{"formula": "HgAgSI", "sg": "P2_12_12_1, #19", "xc": "HSE06", "theoretical direct band gap [eV]": 2.56, "crystallographic density Dx [g/cc]": 6.21, "energy above the convex hull of competing phases [meV per atom]": -2, "experiment": "HgAgSI (low-temperature orthorhombic): density 6.68 g/cm³ (X-ray density)"}
{"formula": "KCuHfSe3 (potassium copper hafnium selenide)", "sg": "Cmcm, #63", "xc": "HSE06", "theoretical direct band gap [eV]": 1.18, "experiment": "KCuHfSe3 (P21/m): band gap 1.3 eV (powder, diffuse reflectance)"}
{"formula": "AlZn2O2N", "sg": "Cmc2_1, #36", "xc": "HSE06", "theoretical direct band gap [eV]": 3.34}
{"formula": "AgCdAlTe3 (silver cadmium aluminum telluride)", "sg": "Cm, #8", "xc": "HSEsol", "theoretical direct band gap [eV]": 1.30, "theoretical Eg (with SOC) [eV]": 1.18, "crystallographic density Dx [g/cc]": 5.59, "energy above the convex hull of competing phases [meV per atom]": 20}
{"formula": "ordered Hg0.8Zn0.2Se", "sg": "R3m, #160", "xc": "HSE06+D3", "theoretical direct band gap [eV]": 0.16, "crystallographic density Dx [g/cc]": 7.79, "energy above the convex hull of competing phases [meV per atom]": 20}
{"formula": "InTe (indium telluride)", "sg": "R3m, #160", "xc": "HSE06+D3", "theoretical direct band gap [eV]": 1.00, "theoretical Eg (with SOC) [eV]": 0.76, "crystallographic density Dx [g/cc]": 5.94, "energy above the convex hull of competing phases [meV per atom]": -21, "experiment": "InTe (I4/mcm): band gap 0.22 eV (polycrystal, optical absorption); InTe (tetragonal TlSe-type, I4/mcm): band gap 0.4 eV (77 K, scanning tunnelling spectroscopy); InTe (tetragonal, I4/mcm): density 6.29 g/cm³"}
{"formula": "SrCuO2 (strontium copper oxide)", "sg": "Cmcm, #63", "xc": "r2SCAN+U", "theoretical direct band gap [eV]": 1.83, "experiment": "optical gap 1.42 eV (roughly, for light polarised along the Cu–O chains, at 300 K, by optical absorption and photoreflectance, on a single crystal)"}
{"formula": "HfC2N4", "sg": "Pbcn, #60", "xc": "HSE06", "theoretical direct band gap [eV]": 3.86}
{"formula": "Na2Cu5Si4O14", "sg": "P-1", "xc": "r2SCAN+U", "theoretical direct band gap [eV]": 2.41}
{"formula": "CdSiN2", "sg": "Pna2_1, #33", "xc": "HSE06", "theoretical direct band gap [eV]": 3.39}
{"formula": "ordered ZnTe0.25Se0.75", "sg": "R3m, #160", "xc": "HSE06", "theoretical direct band gap [eV]": 1.48}
{"formula": "CaBi2Te4 (calcium bismuth telluride)", "sg": "R-3m, #166", "xc": "HSE06", "theoretical direct band gap [eV]": 1.08}
{"formula": "RuAsP", "sg": "P2/m, #10", "xc": "HSE06", "theoretical direct band gap [eV]": 1.53, "theoretical Eg (with SOC) [eV]": 0.69, "experiment": "RuAsP (phase not stated): optical gap 0.8 eV (298 K, approximate, sintered powder, diffuse reflectance)"}
{"formula": "Sn6SiO8", "sg": "P63mc", "xc": "HSE06", "theoretical direct band gap [eV]": 2.43, "theoretical Eg (with SOC) [eV]": 2.41}
{"formula": "orthorhombic Ba2SiO4", "sg": "Pnma, #62", "xc": "r2SCAN+rVV10", "theoretical direct band gap [eV]": 5.41}
{"formula": "CuMg2InSe4", "sg": "Cm", "xc": "HSE06", "theoretical direct band gap [eV]": 1.03}
{"formula": "Li2ZrF6", "sg": "P-31m", "xc": "HSE06", "theoretical direct band gap [eV]": 9.06}
{"formula": "ScBiTeO6", "sg": "P-31c, #163", "xc": "HSE06", "theoretical direct band gap [eV]": 3.45}
{"formula": "RaCaF4", "sg": "Cmc21", "xc": "HSE06", "theoretical direct band gap [eV]": 8.29}
{"formula": "CuZn2GaTe4 (copper zinc gallium telluride)", "sg": "I-42m, #121", "xc": "HSE06+D3", "theoretical direct band gap [eV]": 1.91, "crystallographic density Dx [g/cc]": 5.98, "energy above the convex hull of competing phases [meV per atom]": 4}
{"formula": "MgSr2Ge2O7", "sg": "P-42_1m, #113", "xc": "HSE06", "theoretical direct band gap [eV]": 5.57}
{"formula": "Co2Ge3O8", "sg": "Pmn2_1, #31", "xc": "r2SCAN+U", "theoretical direct band gap [eV]": 2.73, "theoretical Eg (with SOC) [eV]": 2.71}
{"formula": "Sr2YAg5S6 (strontium yttrium silver sulfide)", "sg": "C2/m, #12", "xc": "HSE06", "theoretical direct band gap [eV]": 2.30}
{"formula": "Zn2Ge3O8", "sg": "P4_332, #212", "xc": "r2SCANh", "theoretical direct band gap [eV]": 4.43, "theoretical Eg (with SOC) [eV]": 4.39, "crystallographic density Dx [g/cc]": 5.76, "energy above the convex hull of competing phases [meV per atom]": 7, "experiment": "density 5.72 g/cm³ (ordered spinel, X-ray density)"}
{"formula": "SbTeI", "sg": "C2/m", "xc": "HSE06", "theoretical direct band gap [eV]": 1.54, "theoretical Eg (with SOC) [eV]": 1.04, "experiment": "SbTeI (phase not stated): optical gap 1.25 eV (along c, light polarised E parallel to c)"}
{"formula": "Sr6YGaB6O18", "sg": "R-3, #148", "xc": "HSE06", "theoretical direct band gap [eV]": 6.53, "crystallographic density Dx [g/cc]": 4.37, "energy above the convex hull of competing phases [meV per atom]": -1}
{"formula": "Ba3Al2P4 (barium aluminum phosphide)", "sg": "Pnma, #62", "xc": "HSE06", "theoretical direct band gap [eV]": 2.02}
{"formula": "chalcopyrite SnBeP2", "xc": "HSE06", "theoretical direct band gap [eV]": 1.74, "theoretical Eg (with SOC) [eV]": 1.60, "crystallographic density Dx [g/cc]": 4.00, "energy above the convex hull of competing phases [meV per atom]": 14}
{"formula": "Y3InO6", "sg": "Ia-3", "xc": "HSE06", "theoretical direct band gap [eV]": 4.09, "theoretical Eg (with SOC) [eV]": 4.04, "crystallographic density Dx [g/cc]": 5.50, "energy above the convex hull of competing phases [meV per atom]": 28, "experiment": "Y1.5In0.5O3 (alloy, Ia-3): band gap 4.7 eV (film, UV-vis transmission)"}
{"formula": "SrZrO3 (strontium zirconium oxide)", "sg": "Cmcm, #63", "xc": "HSE06", "theoretical direct band gap [eV]": 5.12, "crystallographic density Dx [g/cc]": 5.45, "energy above the convex hull of competing phases [meV per atom]": 7, "experiment": "SrZrO3 (Pnma): density 5.48 g/cm³"}
{"formula": "Ho2Te3 (holmium telluride)", "sg": "Fddd, #70", "xc": "HSE06", "remark": "4f levels left out", "theoretical direct band gap [eV]": 1.19}
{"formula": "CuGePS", "sg": "Pca2_1, #29", "xc": "HSE06", "theoretical direct band gap [eV]": 1.57, "theoretical Eg (with SOC) [eV]": 1.26}